[PBEsol] Hg2Th, slab model of the (11-20) surface, roughly 7 Å in thickness, outermost Hg sites occupied by Cd: mean NN distance = 3.007 Å, thickness t measured between outermost atomic centres = 5.260 Å, d_NN between a substituted site and the rest of the film = 2.932 Å
[r²SCAN+D3(BJ)-ATM] Ti3Zr2HfN6 in Cm (remark: doubtful: it includes the strain energy of another functional's geometry): ΔH_f = -1.95 eV atom⁻¹
[TPSS] ordered Ga0.2Al0.8Sb(11-20) surface in R3m, thickness t = 8.7 Å: electron affinity (EA) = 4.04 eV
[PBEsol] tetragonal spinel lithium zinc niobate, W_Nb, 1 out of 4: lattice parameter a = 6.053 Å, unit-cell parameter c = 8.387 Å, average bond length at the dopant site (6 nearest neighbors) = 1.962 Å, ΔV/V (per-atom volumes) = 0.128 %
[PBE0@PBE] BiLiCl2Br2 in Cmmm, 2D sheet, 3-layer: computed energy band gap = 4.20 eV
[PBEsol] molybdenum (Mo), (001) facet, thickness t = 4.7 Å: density of states within about 0.2 eV of the Fermi energy = 2.182 states/eV per atom
[r²SCAN] RuTaSb in F-43m: lattice parameter a = 6.154 Å; vs observed: a = 6.135 Å (experimental value quoted from Evers et al.)
[PBE+D3(BJ)] ZrBr3 in P63/mcm, Nb substituting for Zr, 1 in 6: lattice parameter a = 6.714 Å, unit-cell parameter c = 6.126 Å, average bond length at the dopant site (6 nearest neighbors) = 2.654 Å, ΔV/V (per-atom volumes) = -1.335 %
[HSE06] MoSSe in P-6m2, neutral S-on-Se antisite, 24-atom cell: computed largest spacing between adjacent energy levels near the Fermi level = 1.182 eV, computed ε(lowest unoccupied) − ε(highest occupied) = 1.182 eV; vs observed: MoSSe (P3m1): optical gap = 1.78 eV (film, 1 layer, 0 K, photoluminescence of the neutral exciton)
[PBE+D3(BJ)+SOC] copper(I) iodide (CuI) in P3m1, 2D sheet, 1 monolayer: ionization potential (IP) = 4.40 eV; vs observed: CuI (F-43m): ionisation energy = 5.2 eV
[LDA] NaAlTe2 in Amm2: density of states within about 0.4 eV of the Fermi energy = 0.358 states/eV per atom
[HSE06@PBE] SnSSe in Pm, 2D sheet, 2-layer: ionization potential (IP) = 6.53 eV